formula  space group  method  atomic volume [Å³ per atom]  measured
orthorhombic strontium stannate (SrSnO₃)  Cmcm  AM05  13.3  SrSnO3 (Pnma): volume 13.07 Å³/atom (diffraction)